Li3Cu5O4 (C2), on the lattice of In3Cu5O4 by PBEsol+U+D3(BJ) (remark: doubtful: a control may not isolate what it is meant to, or may not be quite as described) => average electron effective mass 1.31 m_0
iron(II) chloride (FeCl$_2$) (Pnn2) by optB88-vdW => ΔE$_f$ -0.99 eV atom⁻¹; vs expt.: FeCl2 (lawrencite, R-3m): formation enthalpy -341.8 kJ/mol, or -1.181 eV/atom (298 K)
ZrHfS$_2$Se$_2$ (P3m1) by PBE+D3(BJ) => lattice parameter along the a axis 3.670 Å, c-axis length 11.81 Å, calculated density 5.925 g/cm^3, average nearest-neighbor distance 2.588 Å
Co5Cu (P-3m1), -1.6% biaxial strain in the (0001) plane by MEAM (force field) => strain energy 6.645 meV per atom, mean in-plane stress (negative in compression) -6.128 GPa
Ge$_7$S$_2$Se$_5$ (Immm) by DFT (PBE) => theoretical band gap 0.00 eV
NbTaAsP (Pmm2) by MACE-MPA-0 (machine-learned potential) => cell volume per atom 16.6 Å³ per atom
PbCsI$_2$Br perovskite (P4/mmm) by DFT (r2SCAN) => theoretical band gap 1.76 eV
Sn2SiGeO8 (Immm), -1.5% biaxial strain in the (001) plane by DFT (PBE) => directionally averaged hole effective mass (harmonic mean) 1.388 m_0
AlGa$_3$O$_6$ (Cm), under uniaxial strain of +3% in the [001] direction by DFT (PBEsol) => lattice parameter along the a axis 12.00 Å, unit-cell parameter b 3.025 Å, c-axis length 5.941 Å, calculated density 5.285 g/cm^3, average nearest-neighbor distance 1.844 Å, minimum first-shell coordination distance d$_{min}$ of Ga 1.830 Å
Sb2S3, sheet by hybrid DFT (HSE06) => conduction band minimum below the vacuum level 5.08 eV
sodium tetrathiophosphate (Na$_3$PS$_4$) (I-43m), +4.5% strain along the [111] axis, no transverse cell relaxation by PET-MAD-S 1.6+D3(BJ) (machine-learned potential) => strain energy 3.753 meV per atom, uniaxial tensile stress (negative in compression) 1.232 GPa
Ga$_3$AlN$_4$ (Cm), [001], [010] shear strain component = +4.5% by DFT (LDA) => theoretical minimum vertical band gap 2.463 eV; vs expt.: Ga3AlN4 (alloy, P63mc): band gap 3.95 eV (film, 106 nm, 300 K, spectroscopic ellipsometry)
AlGaZnO4 (R3m), -3% uniaxial strain along [11-20] by DFT (PBE) => lattice parameter along the a axis 3.182 Å, c-axis length 26.13 Å, calculated density 5.046 g/cm^3, average nearest-neighbor distance 1.934 Å, minimum first-shell coordination distance d$_{min}$ of Al 1.994 Å, maximum first-shell bond length around aluminum 2.151 Å
Al$_2$Ga$_2$GeO$_8$ (C2/m), +1% strain along the [010] axis, no transverse cell relaxation by HSE06@PBE => theoretical minimum vertical band gap 4.814 eV
Mo$_2$ZrHfN$_4$ (C2) by DFT (PBEsol) => calculated density 10.13 g/cm^3, average nearest-neighbor distance 2.165 Å, lattice parameter along the a axis 5.964 Å, unit-cell parameter b 10.31 Å, c-axis length 6.273 Å, β angle of the conventional unit cell 118.4 deg
Y3NiAlS7 (P63), -2% biaxial strain in the (0001) plane by DFT (PBE) (remark: not the ground state) => cell volume per atom 19.8 Å³ per atom
Pt3SSe5 (R3) by r2SCAN+rVV10 (remark: doubtful) => N(E) within ~0.2 eV of E$_F$ 0.158 states/eV per atom
MgCd2ZnO4 (P3m1) by DFT (PBEsol) => cell volume per atom 13.9 Å³ per atom
PtTaMn$_6$N$_2$ (P4/mmm), fixed Mn$_6$RuPtN$_2$ cell by LAK => N(E) within ~0.2 eV of E$_F$ 0.426 states/eV per atom, spin polarization around the Fermi energy -7.63 %, maximum site-projected spin moment 3.552 Bohr magnetons
C54-titanium disilicide by DFT (r2SCAN) => N(E) within ~0.2 eV of E$_F$ 0.340 states/eV per atom
BiPbAu$_4$ (F-43m) by DFT (PBE) => lattice parameter along the a axis 8.122 Å, calculated density 14.93 g/cm^3, average nearest-neighbor distance 3.036 Å, minimum first-shell coordination distance d$_{min}$ of Au 2.870 Å, maximum first-shell bond length around gold 2.873 Å
RhBaSrO$_4$ (I4mm) by DFT (PBEsol) => calculated density 6.522 g/cm^3, average nearest-neighbor distance 2.156 Å, lattice parameter along the a axis 3.929 Å, c-axis length 12.93 Å, ⟨d$_{NN}$⟩ (Ba site, 9-fold coordination) 2.770 Å
Pt$_2$SnS$_3$Se$_3$ (P3m1), under uniaxial strain of +1.5% in the [11-20] direction by PBE0@PBE => theoretical band gap 1.38 eV
Al$_6$N$_2$As$_3$Sb (P3m1) by PET-MAD-S 1.6 (machine-learned potential) => ΔE$_f$ -0.43 eV atom⁻¹